Simulation summary

Crystal  Symmetry  System  Functional  Calculated band gap [eV]  lab value
trigonal thallium silver rhodium hydride Tl2AgRhH6  P-3m1  -  PBEsol+DMFT  1.48  -
Ba2Ag2Al  Immm  on the lattice of Sr2Ag2Al  DFT-r2SCAN  0.00  -
orthorhombic zirconium niobium carbide ZrNb2C  Cmmm  -  r²SCAN+SOC  0.00  -
3R-gallium selenide  -  ε_[1-100] = +1.6%, uniaxial  PBEsol+D3  0.79  unstrained GaSe (R3m): band gap = 2.0 eV